{"formula": "IrRh2Zn", "sg": "Cmmm", "xc": "HSE12", "frequency of the lowest Γ-point optical mode (negative values denote imaginary frequencies) [cm^-1]": 71.42}
{"formula": "InAlTe2", "sg": "Cc", "xc": "PBEsol", "average volume per atom [Å³ per atom]": 29.9}
{"formula": "Ni2Sn", "sg": "Fd-3m", "xc": "LDA", "average volume per atom [Å³ per atom]": 13.2}
{"formula": "Mg3Pd2CuGa3", "sg": "P-62m", "xc": "AM05", "density of electronic states g(E) within roughly 0.2 eV on either side of the Fermi level [states/eV per atom]": 0.363}
{"formula": "CuAl2", "sg": "Cmcm", "xc": "r²SCAN", "electron-phonon coupling strength λ": 0.425, "electronic MFP λe (T = 300 K) [nm]": 12.53}
{"formula": "Pd", "case": "+0.75% equibiaxial strain in (111)", "xc": "PBEsol", "density of electronic states g(E) within roughly 0.2 eV on either side of the Fermi level [states/eV per atom]": 2.207, "average band velocity magnitude at EF [10⁵ m/s]": 2.963, "free-carrier plasma energy averaged over all directions [eV]": 7.425, "bare in-plane plasma frequency ωp,ab [eV]": 7.328, "ħω_p,c [eV]": 7.617, "product of resistivity and electron mean free path, averaged over directions [10⁻¹⁶ Ω m²]": 4.016, "measured": "unstrained Pd (Fm-3m): plasma energy 5.46 eV (Drude fit by eye to infrared optical constants), plasma energy 5.67 eV (from infrared Drude fit, optical), plasma energy 6.5 eV (crystalline, Drude fit)"}
{"formula": "Ag3AsS4", "sg": "Pmn21", "xc": "r2SCAN-L", "formation enthalpy [eV atom⁻¹]": -0.16}
{"formula": "Ca6Mg2O", "sg": "Fm-3m", "xc": "SOGGA", "formation enthalpy [eV atom⁻¹]": -0.64}
{"formula": "BTe", "sg": "P-3m1", "xc": "PET-MAD-S 1.6+D3(BJ) (machine-learned potential)", "average volume per atom [Å³ per atom]": 20.4}
{"formula": "RbZnBiF6", "sg": "P312", "xc": "r²SCAN", "formation enthalpy [eV atom⁻¹]": -2.64}
{"formula": "Ca2AlTaO6", "sg": "Fm-3m", "xc": "PBEsol", "formation enthalpy [eV atom⁻¹]": -3.11}
{"formula": "Ta3Nb5Pt2", "sg": "Amm2", "case": "+1.2% shear deformation between [010] and [100]", "xc": "r²SCAN", "frequency of the lowest Γ-point optical mode (negative values denote imaginary frequencies) [cm^-1]": 51.23}
{"formula": "LiSr2AsO", "sg": "P4/mmm", "xc": "PBEsol+D3(BJ)", "formation enthalpy [eV atom⁻¹]": -1.94}
{"formula": "Ag4ICl3", "sg": "Pm-3m", "xc": "PET-OMAD-S (machine-learned potential)", "remark": "doubtful: the cell and its end members may not have kept one structure", "mixing energy relative to AgCl and AgI in the Fm-3m structure [meV atom⁻¹]": 20.46}
{"formula": "KCs2BP2", "sg": "I4/mmm", "xc": "r2SCANh", "average volume per atom [Å³ per atom]": 39.3}
{"formula": "RhPt2Pd", "sg": "P4/mmm", "xc": "r2SCAN+rVV10", "density of electronic states g(E) within roughly 0.2 eV on either side of the Fermi level [states/eV per atom]": 1.854, "average band velocity magnitude at EF [10⁵ m/s]": 2.889}
{"formula": "Cu2GeS3", "sg": "Imm2", "case": "+2.4% uniaxial strain along [001], other dimensions held", "xc": "SOGGA", "density of electronic states g(E) within roughly 0.2 eV on either side of the Fermi level [states/eV per atom]": 0.089, "strain energy per atom [meV atom⁻¹]": 3.277, "uniaxial stress (tension positive) [GPa]": 2.659}
{"formula": "half-Heusler TiPtGe", "case": "pressurized to 6 GPa", "xc": "r²SCAN", "remark": "without LO-TO splitting", "highest Γ-point phonon frequency [cm^-1]": 266}
{"formula": "CdZnSc4O8", "sg": "F-43m", "xc": "PBEsol", "orientationally averaged effective hole mass (harmonic average) [m_e]": 0.922, "polycrystalline shear modulus in the Voigt-Reuss-Hill approximation [GPa]": 64.73, "E_Hill [GPa]": 170.7, "elastic constant C11 [GPa]": 219.6, "elastic constant C12 [GPa]": 125.1}
{"formula": "GePtO4", "sg": "I41md", "xc": "PBEsol", "frequency of the lowest Γ-point optical mode (negative values denote imaginary frequencies) [cm^-1]": -31.62}
{"formula": "MnPtNi2N", "sg": "P4/mmm", "xc": "r²SCAN", "remark": "doubtful", "formation enthalpy [eV atom⁻¹]": -0.29}
{"formula": "ReAg8", "sg": "I4/mmm", "case": "using the RePt8 cell parameters", "xc": "MACE-MPA-0 (machine-learned potential)", "frequency of the lowest Γ-point optical mode (negative values denote imaginary frequencies) [cm^-1]": 108.7}
{"formula": "Cs2CaI4", "sg": "I4/mmm", "case": "+1.6% biaxial strain in the (001) plane", "xc": "r²SCAN", "remark": "without LO-TO splitting", "highest Γ-point phonon frequency [cm^-1]": 171}
{"formula": "Ti3Mo", "sg": "Cmmm", "xc": "EAM (force field)", "polycrystalline shear modulus in the Voigt-Reuss-Hill approximation [GPa]": 53.41, "E_Hill [GPa]": 141.5, "VRH Poisson's ratio": 0.325, "polycrystalline longitudinal sound velocity [km s⁻¹]": 5.945, "isotropic aggregate VS [km s⁻¹]": 3.029, "ΘD (elastic) [K]": 392.4, "measured": "Ti0.75Mo0.25 (alloy, bcc (β), Im-3m): Debye temperature 320 K (calorimetric, low-temperature specific heat)"}
{"formula": "Nb6IrNi", "sg": "Pm-3", "xc": "HSE06", "formation enthalpy [eV atom⁻¹]": -0.30}
{"formula": "GaAlIn2Sb4", "sg": "Cm", "xc": "r²SCAN", "frequency of the lowest Γ-point optical mode (negative values denote imaginary frequencies) [cm^-1]": 37.15}
{"formula": "Mg3HgS4", "sg": "P-43m", "xc": "r2SCAN+D4", "formation enthalpy [eV atom⁻¹]": -1.34}
{"formula": "Ca2Mn3As2O2", "sg": "I-4m2", "xc": "PBEsol", "bulk modulus [GPa]": 71}
{"formula": "CsRhS2", "sg": "Immm", "xc": "HSE06", "average volume per atom [Å³ per atom]": 29.8}
{"formula": "WMo2AlN4", "sg": "P3m1", "xc": "HISS+SOC", "density of electronic states g(E) within roughly 0.2 eV on either side of the Fermi level [states/eV per atom]": 0.430}
{"formula": "GaAl5P5As", "sg": "Cm", "case": "+2% biaxial strain in the (001) plane", "xc": "GFN1-xTB (tight binding)", "average volume per atom [Å³ per atom]": 22.2}
{"formula": "Hf2NbZn", "sg": "P4/mmm", "xc": "PET-OMAD-S (machine-learned potential)", "remark": "without LO-TO splitting", "highest Γ-point phonon frequency [cm^-1]": 183}